Calculated properties

| Formula | Space group | System | Functional | Remark | Result | measured |
|---|---|---|---|---|---|---|
| InSbSe | #8 | - | HSE06 hybrid DFT | - | calculated min. direct gap 1.940 eV | - |
| Ca6Bi2O | Fm-3m | - | HSE06 hybrid DFT | - | formation energy from the elements -1.07 eV/atom | - |
| Ga₂SiSe | #122 | +3% [100]/[001] shear strain | r2SCAN meta-GGA | - | median of the optical transition energies 3.936 eV; energy difference ΔE with respect to the unstrained lattice 3.080 meV/atom; tangential stress 1.422 GPa | - |
| Sr3V2O8 | R-3m | - | HSE06 hybrid DFT | - | calculated band gap 5.37 eV | band gap = 3.75 eV (powder, UV-vis diffuse reflectance) |
| Ba2PtNi3 | R-3m | +2% uniaxial strain along [0001] | r2SCAN meta-GGA | - | cell length a 5.411 angstrom; c-axis lattice parameter 13.37 angstrom; ρ_calc 9.491 g cm⁻³; mean nearest-neighbour distance 2.864 angstrom; minimum first-shell coordination distance d_min of Ba 3.173 angstrom; longest Ba bond length in the first coordination shell 3.325 angstrom | - |
| HfPt2Se5Te | P3m1 | - | r²SCAN+rVV10 | - | formation energy from the elements -0.70 eV/atom | - |
| Zr3CrAl2C2 | P3m1 | on the lattice of Ta3CrAl2C2 | DFT (PBEsol) | - | mean nearest-neighbour distance 2.260 angstrom; average Zr-site bond length (3 nearest neighbors) 2.188 angstrom | - |
| Os2Ir | C2/m | on the lattice of Fe2Ir | DFT (PBEsol) | - | mean nearest-neighbour distance 2.452 angstrom; average Os-site bond length (13 nearest neighbors) 2.637 angstrom | - |
| AuSi | #194 | - | HSE06 hybrid DFT | - | formation energy from the elements 0.24 eV/atom | - |
| Sr₂MgNbO₆ | #12 | - | DFT (PBEsol) | - | density of states within about 0.2 eV of the Fermi energy 0.717 states/eV per atom | - |
| CoNiB | #39 | biaxially strained by +0.75% in the (100) plane | DFT (PBEsol) | - | cell length a 6.916 angstrom; b 4.180 angstrom; c-axis lattice parameter 7.025 angstrom; ρ_calc 8.401 g cm⁻³; mean nearest-neighbour distance 2.101 angstrom; minimum first-shell coordination distance d_min of B 2.090 angstrom | - |
| SrSiCl6 | Fm-3m | - | HSEsol+SOC | - | electron effective mass m* 0.46 m_0 | - |
| Co₂Al₅ | #194 | +1.6% biaxial strain parallel to (112̄0), zero out-of-plane strain | r2SCAN meta-GGA | - | calculated band gap 0.00 eV | - |
| IrSi₂ | #225 | - | DFT (PBEsol) | - | volume per atom 15.2 Å³/atom | - |
| TiS2 | R-3m | at 2 GPa | r²SCAN+D3(BJ) | - | volume per atom 19.8 Å³/atom | TiS2 (C2/m) at ambient pressure: volume = 39.12 Å³/atom (diffraction) |
| Pt₇Pd | #225 | - | r2SCAN meta-GGA | - | cell length a 7.875 angstrom; ρ_calc 20.02 g cm⁻³; mean nearest-neighbour distance 2.784 angstrom; minimum first-shell coordination distance d_min of Pt 2.784 angstrom; longest Pt bond length in the first coordination shell 2.784 angstrom | - |
| PdCo₂Pt₅Ni₂ | #10 | +1% axial strain in the [100] direction | r2SCAN meta-GGA | - | volume per atom 13.7 Å³/atom | - |
| YZrNO2 | I212121 | at 8 GPa | DFT (PBEsol) | - | volume per atom 12.6 Å³/atom | - |
| TiInCl₆ | #148 | - | mBEEF | - | calculated band gap 0.00 eV | - |
| Lu₂ScCuO₆ | #2 | - | revPBE0 | - | calculated band gap 2.73 eV | - |
| Nb2WSiGe5 | C2 | - | MVS | - | density of states within about 0.2 eV of the Fermi energy 0.262 states/eV per atom | - |
| B₈P₆SbAs | #38 | -2.4% axial strain in the [001] direction | HSE06 hybrid DFT | - | electron effective mass m* 0.29 m_0 | - |
| La₃RuSn | #221 | at p = 2 GPa | PBEsol+DMFT | - | largest lasting magnetic moment of any d shell in the paramagnetic regime 0.040 μ_B; highest instantaneous on-site magnetic moment of the d electrons 1.428 μ_B; quasiparticle mass renormalization 1.012 | - |
| Hf₂V₃Mo₂ | #166 | - | HSE06 hybrid DFT | doubtful: this method may have relaxed the cell to another structure than the given one | formation energy from the elements 0.13 eV/atom | - |
| NbTaGe | #129 | - | r2SCAN meta-GGA | - | formation energy from the elements -0.36 eV/atom | - |
| NaZnSeH | R-3m | - | DFT (PBEsol) | - | calculated min. direct gap 2.039 eV | - |
| cobalt | #166 | - | PBEsol+SOC | - | density of states within about 0.2 eV of the Fermi energy 0.956 states/eV per atom; largest atomic spin magnetic moment 1.598 μ_B; maximum magnitude of the site-projected orbital moment 0.069 μ_B | Co (P63/mmc): ordered moment = 1.72 μB (for Co, 0 K, neutron diffraction) |
| A15 tungsten | - | +2% [111] uniaxial strain, lateral dimensions fixed | r2SCAN meta-GGA | doubtful: the average over energy may be far from the value at the Fermi level itself, and can even change the other way | density of states within about 0.2 eV of the Fermi energy 0.325 states/eV per atom | - |
| ZnSnP₁₄ | #62 | - | HSE06 hybrid DFT | - | volume per atom 21.3 Å³/atom | - |
| Sc₂Au₂Cd₃ | #166 | biaxially strained by -1.2% in the (0001) plane | AM05 | - | density of states within about 0.2 eV of the Fermi energy 0.475 states/eV per atom | - |
| TiPt₃Au₂ | #65 | - | DFT (PBEsol) | - | volume per atom 15.5 Å³/atom | - |
| Zr₂WCr₂Mo | #12 | - | MACE-MPA-0 (machine-learned potential) | - | volume per atom 16.9 Å³/atom | - |